Calculated properties

Compound; Space group; System; experiment; Functional; Remark; Result
CsRbThPbS₄; P2/m; -; -; B1WC; -; calculated smallest direct gap 2.952 eV
Sn₄PbSi₃; R3m; -; -; HSE06; -; density of states within about 0.2 eV of the Fermi level 0.067 states/eV per atom
CoPt₅; P6̄2m; -; -; PBEsol; -; "transverse speed of sound in a polycrystal 1.934 km/s; elastic Debye temperature 266.2 K"
RbNaMgO₂; C2/c; -; -; HSE12; -; calculated smallest direct gap 4.719 eV
molybdenum phosphide (MoP); P6₃/mmc; -; MoP (P-6m2): highest zone-centre phonon 409 cm⁻¹ (single crystal, Raman at room temperature); PET-OMat-S (machine-learned potential); without LO-TO splitting; highest zone-center phonon frequency 450 cm⁻¹
TeO3; R-3c; -; optical gap 3.1 eV (at an unstated temperature, by diffuse reflectance); HSE03; -; calculated band gap 2.70 eV
SrSc2O4; Cmcm; -; -; PBEsol; -; static dielectric constant 22.3
CaLaPd2As2; P-3m1; -; -; r²SCAN+rVV10; -; formation energy -1.24 eV per atom
ZrRhAl5; P4/mmm; -; -; rVV10; -; density of states within about 0.2 eV of the Fermi level 0.343 states/eV per atom
SrLaAg2Si2; P-3m1; on the lattice of SrLaAg2Ge2; -; HSE06; -; calculated band gap 0.00 eV
In₅AlP₄As₂; P3m1; -; -; GFN1-xTB (tight binding); -; volume 26.7 Å³ per atom
TiVB₄; P6/mmm; (1+1) SL; -; PBEsol; -; volume 8.0 Å³ per atom
MgZn₅S₅Se; Cm; -; -; PBEsol; -; "hole mass (harmonic mean over directions) 0.385 m_e; shear modulus (Hill average) 29.47 GPa; Young's modulus (Hill average) 77.81 GPa; Poisson's ratio (Hill average) 0.320; longitudinal speed of sound in a polycrystal 5.253 km/s; transverse speed of sound in a polycrystal 2.702 km/s"
Ag₂CdSiTe₄; I4̄2m; -; -; r2SCAN; -; formation energy -0.22 eV per atom
ordered HfTe₀.₂₅Se₀.₇₅; I4mm; -; -; r²SCAN+D3(BJ); -; "density 10.61 g/cm³; mean distance to the nearest neighbour 2.743 Å; lattice constant a 5.039 Å; lattice constant c 13.29 Å; mean distance from Te to its 5 nearest neighbours 2.989 Å; mean distance from Se to its 5 nearest neighbours 2.752 Å"
BaSrZn₂Si₂; P3̄m1; -; -; HSE06; -; calculated band gap 0.00 eV
LaTiPt₂Ge₂; P3̄m1; -; -; PBEsol; -; "resistivity times mean free path, ρλ (in the basal plane) 23.08 10⁻¹⁶ Ω m²; resistivity times mean free path, ρλ (along c) 14.26 10⁻¹⁶ Ω m²; Poisson's ratio (Hill average) 0.325; longitudinal speed of sound in a polycrystal 4.371 km/s; transverse speed of sound in a polycrystal 2.227 km/s; elastic Debye temperature 280.0 K"
AgZn₂Ga; R3m; [11̄00]–[112̄0] shear strain: +3.38%; -; N12; -; "density of states within about 0.2 eV of the Fermi level 0.280 states/eV per atom; mean Fermi velocity 10.05 10⁵ m/s; energy relative to the unstrained cell 1.169 meV/atom; shear stress 0.645 GPa"
Al₄N₂PAs; P3m1; -; -; r²SCAN+SOC; -; formation energy -0.75 eV per atom
PoTeCl₂; C2/m; -; -; rev-vdW-DF2; -; calculated band gap 0.49 eV
hafnium germanate (HfGeO₄); I4₁/amd; -; -; r2SCAN; -; mean electron effective mass 0.47 electron masses
hexagonal cadmium selenide; -; (101̄0) biaxial strain, ε = -1%; unstrained CdSe (P63mc): volume 28.05 Å³/atom (diffraction); BEEF-vdW; -; volume 30.3 Å³ per atom
PtNi₂Al; I4̄m2; -; -; EAM (force field); without LO-TO splitting; highest zone-center phonon frequency 316 cm⁻¹
Li₂Tl₂STe₃; C2; (001) biaxial strain, ε = -1%; -; r2SCAN; -; "energy relative to the unstrained cell 0.825 meV/atom; mean in-plane stress, positive in tension -0.418 GPa"